First-principles data

[rev-vdW-DF2] La2ZrS5 (Pnma): mean atomic volume = 21.6 Å3/atom; vs measured: volume 21.71 Å³/atom (100 K, diffraction)
[DFT-LDA] CaFe4Sb12 (Im-3): P-wave velocity = 4.69 km s⁻¹, transverse sound velocity v_t = 2.62 km s⁻¹, characteristic Debye temperature Θ = 309 K
[revPBE] Ta5Ge3 (I4/mcm): unit-cell edge length a = 6.690 Å, unit-cell edge length c = 12.153 Å; vs measured: a = 6.6, c = 12.01 Å (α, tetragonal)
[GGA-PBE] CuCd(SeO3)2 (P2_1/c): spin contribution to the Cu magnetic moment = 0.59 μB
[r²SCANh] PbBrF (P4/nmm): E_form = -1.87 eV atom⁻¹
[rev-vdW-DF2] LiEuPSe4 (Ama2): spin contribution to the Eu magnetic moment = 6.74 μB
[HSE] B2 NiGa (Pm-3m): unit-cell edge length a = 2.884 Å; vs measured: a = 2.896 Å
[BEEF-vdW] rutile IrO2: mean atomic volume = 11.0 Å3/atom; vs measured: volume 10.68 Å³/atom (diffraction)
[GGA-PBEsol] wurtzite AlN (P6_3mc): C33 = 352 GPa, C44 = 111 GPa, C66 = 121 GPa; vs measured: C33 395 GPa (wurtzite), C44 125 GPa, C66 135 GPa (wurtzite, 300 K, obtained as (C11-C12)/2)
[MS2] NaFeO2 (Pna2_1): unit-cell edge length a = 5.667 Å, b-axis length = 7.037 Å, unit-cell edge length c = 5.384 Å; vs measured: a = 5.672, b = 7.136, c = 5.377 Å (diffraction, on the paper's own axes)
[vdW-DF-cx] Bi2Ge3O9 (P6_3/m): C33 = 80.0 GPa, C44 = 25.5 GPa, C66 = 43.4 GPa
[revPBE] Sr2CuO2Br2 (I4/mmm) (remark: it relaxed far from the starting structure): E_form = -1.84 eV atom⁻¹